At the DFT (PBEsol) level, Fe₂CoNi(110) [Pmmm] (8.1 Å film) shows a vacuum work function of 5.0 eV. According to WC, Bi substituting for Se (next to 6 Ge) in a sheet of ScGe2SbSe5 (20% Bi) (remark: doubtful) has a vacuum work function of 4.8 eV. According to DFT (PBEsol), a neutral missing Ga atom (v_Ga) (site 3 of 3) in a sheet of GaTe (36-atom cell) has a vacuum work function of 5.1 eV. At the DFT (PBE) level, a (010) film of FeSb₂ (about 13 Å thick) shows a vacuum work function of 4.7 eV. When TaSe2 (P63/mmc) is measured, the work function is 5.5 eV (film, 4 layers, in-situ ultraviolet photoemission). At the DFT-LDA level, a sheet of 4Hc-TaSe₂ (1 layer) shows a vacuum work function of 5.6 eV. According to revPBE, KHg₂(110) [Imma] (9.0 Å film) has a vacuum work function of 1.2 eV. At the DFT (PBE) level, RuCoNiSi₆(100) [Imm2] (3.8 Å film) shows a vacuum work function of 4.7 eV. At the DFT-LDA level, the (100) surface of Ge3Si2C [Imm2] (5.5 Å film) shows a vacuum work function of 5.1 eV. At the DFT (PBEsol) level, MoP(11-20) [P6₃/mmc] (4.8 Å film) shows a vacuum work function of 4.5 eV. At the DFT-LDA level, the (100) surface of AlCu [C2/m] (4.3 Å film) shows a vacuum work function of 4.6 eV. At the DFT (PBEsol) level, Si₃C(11-20) [R3m] (16.5 Å film) shows a vacuum work function of 4.7 eV. According to PBE+D3(BJ), a sheet of HfSnS₂Se₂ [Pm] (1 layer) (remark: doubtful) has a vacuum work function of 5.8 eV. In experiments on AlSb (zincblende, F-43m), the work function is 4.86 eV. At the DFT-LDA level, a sheet of AlSb [R-3m] (1 layer) shows a vacuum work function of 4.4 eV. According to optB88-vdW, the (100) surface of TiNiGeV [Pmn21] (4.2 Å film) has a vacuum work function of 4.5 eV. At the DFT (PBEsol) level, TiAgAl₂(110) [P4/mmm] (10.2 Å film) shows a vacuum work function of 4.4 eV. At the DFT (r2SCAN) level, ordered W₀.₂₅Mo₀.₇₅(0001) [R-3m] (5.5 Å film) shows a vacuum work function of 4.1 eV. At the DFT (PBE) level, L12 Ni₃Fe(111) (10.2 Å film) shows a vacuum work function of 5.0 eV. At the DFT (r2SCAN) level, ThCr2Si2-type BaRh₂As₂(101) (3.8 Å film) shows a vacuum work function of 4.3 eV. At the DFT (PBEsol) level, the (101) surface of Ni2TlS2 [I4/mmm] (7.1 Å film) shows a vacuum work function of 4.8 eV. According to DFT (PBEsol), Pt2Mo-type VNi₂(110) (10.2 Å film) has a vacuum work function of 5.0 eV. At the DFT (PBE) level, a sheet of NbSn₃S₈ shows a vacuum work function of 6.0 eV. According to DFT (PBEsol), a (110) film of FePt (about 11 Å thick ({100} on the underlying cubic axes), with Mn for the outermost Fe) has a vacuum work function of 4.8 eV. As measured, K (Im-3m) has a work function of 2.3 eV. At the DFT (PBEsol) level, dhcp K(10-10) (12.2 Å film) shows a vacuum work function of 2.4 eV. At the DFT (PBE) level, TiIrSi₂(010) [Pmc2₁] (14.0 Å film) shows a vacuum work function of 4.7 eV. According to DFT (PBEsol), FeCo₂Pt₃(110) [P4/mmm] (3.8 Å film) has a vacuum work function of 5.2 eV. According to DFT (PBE), a (111) film of Ta (about 10 Å thick, with Fe for the outermost Ta) (remark: doubtful) has a vacuum work function of 4.2 eV. According to DFT (r2SCAN), the (010) surface of TiNb2N3 [Cmcm] (15.3 Å film) has a vacuum work function of 3.7 eV. At the DFT (PBE) level, a (10-10) film of ZrN (about 8 Å thick, with Nb for the outermost Zr) shows a vacuum work function of 3.5 eV. At the DFT (PBEsol) level, the (11-20) surface of RuIr [P-6m2] (9.5 Å film) shows a vacuum work function of 4.8 eV. At the DFT (PBE) level, 2-MnP₄(010) (16.3 Å film) (remark: doubtful) shows a vacuum work function of 5.2 eV. At the rSCAN level, Br replacing Se (Br_Se) in a sheet of WSSe (1 in 12) (remark: doubtful) shows a vacuum work function of 4.3 eV. According to DFT (PBE), Sn₄Ge₃(001) [C2/m] (12.3 Å film) has a vacuum work function of 4.2 eV.